{"compound": "La3Au2Sn4", "space_group": "C2/m", "method": "HSEsol", "volume [Å³/atom]": 27.0}
{"compound": "CGa4F6O", "space_group": "R3m, no. 160", "system": "P = 1 GPa", "method": "r²SCAN+D4", "volume [Å³/atom]": 16.5}
{"compound": "La2Pd3CuGa4", "space_group": "P-4m2", "system": "-1.6% uniaxial strain along [100]", "method": "DFT-PBEsol", "volume [Å³/atom]": 18.8}
{"compound": "AlCl3 (aluminium chloride)", "space_group": "R-3, no. 148", "method": "rev-vdW-DF2", "volume [Å³/atom]": 22.0, "expt.": "AlCl3 (C2/m): volume 22.09 Å³/atom (diffraction)"}